## CdAlAsSe in R3m, -1% biaxial strain in the (0001) plane
SCAN results
calculated band gap: 1.52 eV

## AgSiP in #160
HSE results
calculated smallest direct gap: 1.738 eV

## Mg3N2 in #167
r2SCAN+D4 results
highest zone-centre vibration of the computed cell: 572.1 cm⁻¹

## KBiSTe in #160
rVV10 results
calculated smallest direct gap: 1.400 eV

## delafossite PdCoO2 in R-3m
GGA-PBEsol results
lowest optical phonon at the zone centre (negative if imaginary): 161.2 cm⁻¹
resistivity from phonons at 300 K (in the basal plane): 2.985 μΩ cm
resistivity from phonons at 300 K (along c): 447.6 μΩ cm
electron-phonon coupling constant λ: 0.053
electrons' mean free path at 300 K: 48.15 nm
lab value: resistivity 3.1 μΩ cm (delafossite 3R, in the basal plane, 295 K, four-wire transport on focused-ion-beam-patterned crystal), resistivity 1070 μΩ cm (single crystal, along c, 300 K)

## AgHg2BS4 in #82
mBJ results
calculated band gap: 1.15 eV

## Sr2C3 in #58
PBEsol+D3(BJ) results
mean electron effective mass: 0.64 electron masses

## Na2Li2SrP2 in #166
GGA-PBEsol results
elastic Debye temperature: 418.6 K

## Sn2Pb3Se2Te3 in #160, [1-100] axis strained uniaxially by -1.6%
PBEsol0 results
calculated smallest direct gap: 0.930 eV

## Cd4Mg2Se5Te in #156, external pressure of 0.5 GPa
SevenNet-0 (machine-learned potential) results
remark: without LO-TO splitting
highest zone-center phonon frequency: 259 cm⁻¹

## GaAlTeS2 in Cmc21
r2SCAN+D3(BJ) results
hole mass (harmonic mean over directions): 0.386 m_e
highest zone-centre vibration of the computed cell: 369.7 cm⁻¹

## KNa2AuSe2 in #58
r²SCAN results
remark: without LO-TO splitting
highest zone-center phonon frequency: 234 cm⁻¹

## Al2AsSb in P-4m2
r²SCAN results
formation energy: -0.41 eV per atom

## TaPt2 in Immm, at 12 GPa
r²SCAN results
density of states within about 0.2 eV of the Fermi level: 0.465 states/eV per atom
mean Fermi velocity: 6.745 10⁵ m/s

## ZrTa2NbB4 in Pmm2
PET-MAD-S 1.6 (machine-learned potential) results
remark: without LO-TO splitting
highest zone-center phonon frequency: 650 cm⁻¹

## ZnAl4P4S in #160
MACE-MPA-0 (machine-learned potential) results
shear modulus (Hill average): 39.01 GPa
Young's modulus (Hill average): 101.9 GPa
elastic constant C11: 153.1 GPa
elastic constant C12: 62.82 GPa
elastic constant C13: 48.36 GPa
elastic constant C33: 163.4 GPa